| Formula | Space group | Theory | Result | observed |
|---|---|---|---|---|
| SrCeO3 | Pnma | GGA-PBEsol | E_f -3.2 eV per atom | formation enthalpy = -1687 kJ/mol (298.15 K, solution calorimetry in HCl + KI) |
| TiGe6NbMoF24 | P-1 | r2SCAN+U+rVV10 | modulus of elasticity in shear 10 GPa; Young's modulus (Y) 27 GPa | - |